Calculated properties

Crystal; Space group; Case; lab value; Method; Remark; Volume [Å3/atom]
CuAl2-type Ta2Ni; I4/mcm, #140; under biaxial strain of +3% in the (001) plane; unstrained Ta2Ni (I4/mcm): volume = 15.69 Å³/atom (diffraction); HSE06; -; 16.1
W2V4C5Si; P3m1, #156; -; -; PBEsol; -; 10.2
Ba2CN2Cl2; C2/m; -; -; N12; -; 24.4
AgZn3InSe5; P1, #1; -; -; MACE-MPA-0 (machine-learned potential); -; 25.8
V2Mn3Si; R-3m; -; -; r2SCAN+rVV10; doubtful; 12.5
Ca2Pd3Ag; R-3m; -; -; PBEsol; -; 18.9
CaAgAl6; P4/mmm, #123; -; -; r2SCAN-L; -; 19.7
InGa4P3Sb2; R3m, #160; -; -; OFR2; -; 24.3
TaNbN2; Amm2, #38; -; -; r2SCAN+rVV10; doubtful: the pseudopotential, basis or grid may have caused an error; 10.7
SiB; R3m; -; -; HSE06; -; 10.2
Hg5Se2Te3; R3m, #160; -; -; LDA; -; 31.6
Ca2LaTaO6; R-3, #148; -; -; r2SCAN+D3(BJ)-ATM; -; 14.3
ZrInAl2; I-4m2, #119; -; -; HISS; -; 18.8
RhSn2; I4/mcm, #140; -; volume = 19.25 Å³/atom (diffraction); TM; -; 19.3
Mg4RhAg; P4/mmm, #123; -; -; r2SCAN; -; 18.0
CeZrPd2Sb2; P-3m1, #164; -; -; PBEsol; not the ground state; 21.1